Calculated properties

Task: estimate the LAK result for C15 NbCr2 (space group Fd-3m).
Answer: incompressibility 112 GPa
In the lab, it shows a bulk modulus of 229.4 GPa (experiment quoted from Chu et al. 1995).

Task: estimate the PBEsol, Reuss's bound at 300 K, on the crystal relaxed again in that result for strontianite (SrCO3).
Answer: incompressibility 55 GPa
Experiment gives it a bulk modulus of 64 GPa (Brillouin scattering).

Task: estimate the AM05, Reuss's bound, as under hydrostatic pressure result for NaNO2 (space group Imm2).
Answer: incompressibility 20 GPa
Measurements on it find a bulk modulus of 21.9 GPa (single crystal, X-ray diffraction in a diamond anvil cell).

Q: What does RPBE give for rhombohedral Sb?
A: The incompressibility is 26 GPa.
In experiments on Sb (R-3m), the bulk modulus is 38.3 GPa (298 K, isothermal).

Task: estimate the r²SCANh result for CdSiP2 (space group I-42d).
Answer: incompressibility 85 GPa
When it is measured, the bulk modulus is 97 GPa (chalcopyrite).

Q: What does r2SCAN meta-GGA give for NaCl-type NaI?
A: The incompressibility is 17 GPa.
When it is measured, the bulk modulus is 14.9 GPa (single crystal, 298 K, from measured single-crystal elastic constants).

Q: What does RPBE give for rhodochrosite (MnCO3) (space group R-3c)?
A: The incompressibility is 83 GPa.
In the lab, it shows a bulk modulus of 107 GPa.

Q: What does OFR2 give for CsCl-type TlBr (space group Pm-3m)?
A: The incompressibility is 27 GPa.
Experimentally, TlBr (Pm-3m) has a bulk modulus of 22.4 GPa.

Q: What does HSE06+D3 give for AlB2-type TiB2 (space group P6/mmm)?
A: The incompressibility is 293 GPa.
In experiments on TiB2 (P6/mmm), the bulk modulus is 247.5 GPa.

Task: estimate the LAK, Reuss's bound, as under hydrostatic pressure result for clinopyroxene CaFeSi2O6.
Answer: incompressibility 118 GPa
In the lab, it shows a bulk modulus of 118 GPa (single crystal, single-crystal X-ray P-V data to 9.97 GPa).

Q: What does revPBE give for Zr2SnC MAX phase (space group P63/mmc)?
A: The incompressibility is 123 GPa.

Q: What does B3LYP give for rock-salt CaO (space group Fm-3m)?
A: The incompressibility is 111 GPa.
As measured, it has a bulk modulus of 112 GPa (300 K, adiabatic).

Q: What does SCAN give for L12 LiAl3?
A: The incompressibility is 71 GPa.

Task: estimate the DFT-LDA result for rock-salt EuSe.
Answer: incompressibility 58 GPa
Experimentally, it has a bulk modulus of 52 GPa (high-pressure compression).

Q: What does SCAN give for wurtzite BeO?
A: The incompressibility is 228 GPa.
Experimentally, it has a bulk modulus of 214 GPa (room temperature or extrapolated to static limit).

Q: What does optB86b-vdW, Reuss's bound, as under hydrostatic pressure give for Cs2W3O9(TeO3) (space group P6_3)?
A: The incompressibility is 49 GPa.

Q: What does OFR2 give for CoS2 (space group Pa-3)?
A: The incompressibility is 126 GPa.
Experimentally, it has a bulk modulus of 118.3 GPa (cattierite, single crystal, isothermal, linear P-V fit to 3.6 GPa, static compression).

Task: estimate the PET-OMAD, Reuss's bound at 300 K, on a structure that the potential relaxed and DFT didn't result for hexagonal MgB2.
Answer: incompressibility 147 GPa
Measurements on MgB2 (P6/mmm) find a bulk modulus of 147.2 GPa.

Task: estimate the DFT-LDA result for NbRh3 (space group Pm-3m).
Answer: incompressibility 302 GPa

Task: estimate the B3LYP result for forsterite (Mg2SiO4) (space group Pnma).
Answer: incompressibility 125 GPa
Experimentally, it has a bulk modulus of 129 GPa (olivine, adiabatic).

Q: What does DFT (PBEsol) give for sillenite Bi12SiO20?
A: The incompressibility is 63 GPa.
Experimentally, it has a bulk modulus of 63 GPa (powder, synchrotron X-ray diffraction under pressure).

Q: What does optB88-vdW, Reuss's bound, as under hydrostatic pressure give for CeRhAs (space group Pnma)?
A: The incompressibility is 94 GPa.
Measurements on it find a bulk modulus of 70 GPa (250 K, synchrotron powder XRD in a diamond anvil cell to 2.5 GPa).

Q: What does vdW-DF-cx, under hydrostatic pressure give for chalcopyrite-type ZnGeP2?
A: The incompressibility is 82 GPa.
Experimentally, it has a bulk modulus of 79 GPa (energy-dispersive x-ray diffraction in a diamond anvil cell).

Q: What does rVV10 give for Eu (space group Im-3m)?
A: The incompressibility is 19 GPa.
When Eu (bcc, Im-3m) is measured, the bulk modulus is 8.3 GPa (300 K).